formula, space group, system, functional, remark, volume [Å³/atom], experiment
CuYCl4, I-4, -, r2SCAN+D3(BJ)+SOC, -, 26.8, -
rhombohedral Sr₃VAsO₈, "R3m, rhombohedral", -, r2SCAN, -, 14.0, -
Li2Po, Fm-3m, -, HSE06, -, 24.8, -
trigonal Hf₂Mo₃VC₆, "P3m1, trigonal", -, PET-OMAD-S (machine-learned potential), -, 10.5, -
rhombohedral Sb2Te3, R-3m, -, MACE-MPA-0+D3(BJ) (machine-learned potential), -, 31.5, volume = 31.24 Å³/atom (diffraction)
trigonal Sc₂CF₂, "P-3m1, trigonal", -, HSE06, -, 13.2, -
orthorhombic SrAgZn₂Sn, "Imm2, orthorhombic", -, HSE06, -, 23.2, -
In4GaAsSb4, R3m, at 6 GPa, HISS, -, 29.0, -
tetragonal SNF, "P-42₁c, tetragonal", -, r2SCAN+D3(BJ), -, 14.4, -
tetragonal Rb₄TeSe, "P4/mmm, tetragonal", -, vdW-DF-cx, -, 46.3, -
tetragonal Ni₂CuZn₄, "I4/mmm, tetragonal", -, AM05, -, 12.9, -
rhombohedral Cd₃Pb₂STe₄, "R3m, rhombohedral", -, PET-OMAD-S (machine-learned potential), -, 35.9, -
monoclinic In₄As₃P, "Cm, monoclinic", -, HSE06, -, 27.8, -
monoclinic Ag₂CdGeS₃Se, "Cm, monoclinic", -, r2SCAN, -, 23.8, -
tetragonal In₂GaP₃, "I-4m2, tetragonal", -, LDA, -, 23.0, -
tetragonal Mg₂HgZnS₄, "P-4m2, tetragonal", -, PBEsol, -, 22.3, -
chalcopyrite ZnSnP2, I-42d, +3% uniaxial strain along [110], r2SCAN, -, 22.9, -
tetragonal ZrCuGe₂, "P4/nmm, tetragonal", -, PBEsol, -, 16.1, -
tetragonal Ba₅In, "P4/mmm, tetragonal", ε_biax = +2.4% in the (100) plane, r2SCAN, -, 59.7, -
monoclinic WAs₂, "C2/m, monoclinic", ε_biax = +2.4% in the (010) plane, PBEsol, -, 17.2, -
EuSi2, P6/mmm, -, PBEsol+U, not the ground state, 20.4, volume = 21.24 Å³/atom (diffraction)
TaV3C4, Pm-3m, -, r2SCAN, -, 9.6, -
cubic Zr₄C₃O, "Pm-3m, cubic", -, HISS+SOC, -, 12.5, -
orthorhombic Ca₃MgO₄, "Pmmm, orthorhombic", -, r2SCAN, -, 12.8, -